Measurements on MnTiO3 (R-3) find an ordered moment of 4.55 μB (powder, for Mn, 4.2 K, neutron diffraction). Calculations on pyrophanite (MnTiO3) (space group R-3) with AM05 yield a maximum local spin moment of 4.246 μ_B.